First-principles data

When K$_{3}$SbSe$_{3}$ (No. 161) is calculated with DFT-r2SCAN, the bulk modulus of elasticity is 14 GPa, the shear modulus of elasticity is 8 GPa and the Young's modulus is 21 GPa. When Ba$_{3}$Pb$_{4}$Te$_{5}$Se$_{2}$ (No. 166) is calculated with r²SCAN+rVV10, the bulk modulus of elasticity is 42 GPa, the shear modulus of elasticity is 24 GPa and the Young's modulus is 60 GPa. We ran r²SCAN+rVV10 on Cs4I3Cl (P4/mmm) and found that its bulk modulus of elasticity is 16 GPa, its shear modulus of elasticity is 10 GPa and its Young's modulus is 24 GPa. When elemental phosphorus (P) (No. 221) is calculated with r²SCAN+rVV10, the bulk modulus of elasticity is 122 GPa, the shear modulus of elasticity is 95 GPa and the Young's modulus is 227 GPa. When it is measured, the bulk modulus is 70.7 GPa (6-coordinate, high-pressure phase). When P (white, I-43m) is measured, the shear modulus is 1.77 GPa and the Young's modulus is 4.61 GPa. We ran r²SCAN+rVV10 on CsAgCl2 (P4/nmm) and found that its bulk modulus of elasticity is 22 GPa, its shear modulus of elasticity is 6 GPa and its Young's modulus is 16 GPa. We ran r²SCAN+rVV10 on cubic sodium tetraselenoantimonate (No. 217) and found that its bulk modulus of elasticity is 24 GPa, its shear modulus of elasticity is 6 GPa and its Young's modulus is 18 GPa. When PtIn2 (Fm-3m) is calculated with DFT-r2SCAN, the bulk modulus of elasticity is 108 GPa, the shear modulus of elasticity is 31 GPa and the Young's modulus is 86 GPa. We ran DFT-r2SCAN on ZrCo2Si2 (I4/mmm) and found that its bulk modulus of elasticity is 200 GPa, its shear modulus of elasticity is 125 GPa and its Young's modulus is 310 GPa. When LiScGe$_{2}$O$_{6}$ (No. 146) is calculated with DFT-r2SCAN, the bulk modulus of elasticity is 156 GPa, the shear modulus of elasticity is 91 GPa and the Young's modulus is 230 GPa. Measurements on LiScGe2O6 (P21/c) find a bulk modulus of 85.6 GPa (single crystal, single-crystal X-ray diffraction in a diamond-anvil cell). We ran r²SCAN+U on Li$_{5}$V$_{3}$Te$_{7}$O$_{30}$ (No. 1) and found that its bulk modulus of elasticity is 66 GPa, its shear modulus of elasticity is 29 GPa and its Young's modulus is 76 GPa. When LaY$_{2}$GaO$_{6}$ (No. 36) is calculated with DFT-r2SCAN, the bulk modulus of elasticity is 137 GPa, the shear modulus of elasticity is 56 GPa and the Young's modulus is 148 GPa. We ran r²SCAN+U on α-ferric fluoride and found that its bulk modulus of elasticity is 24 GPa, its shear modulus of elasticity is 37 GPa and its Young's modulus is 73 GPa. When it is measured, the bulk modulus is 14 GPa (time-of-flight neutron powder diffraction to 8.28 GPa). We ran r²SCAN+rVV10 on Na$_{3}$Ag$_{4}$Te$_{4}$ (No. 99) and found that its bulk modulus of elasticity is 30 GPa, its shear modulus of elasticity is 8 GPa and its Young's modulus is 23 GPa. When Mg$_{4}$Ni$_{6}$SiP (No. 166) is calculated with DFT-r2SCAN, the bulk modulus of elasticity is 142 GPa, the shear modulus of elasticity is 83 GPa and the Young's modulus is 209 GPa. When Pd3Zn4 (R-3m) is calculated with DFT-r2SCAN, the bulk modulus of elasticity is 145 GPa, the shear modulus of elasticity is 31 GPa and the Young's modulus is 88 GPa. When ScNi$_{4}$Si (No. 65) is calculated with DFT-r2SCAN, the bulk modulus of elasticity is 184 GPa, the shear modulus of elasticity is 86 GPa and the Young's modulus is 223 GPa.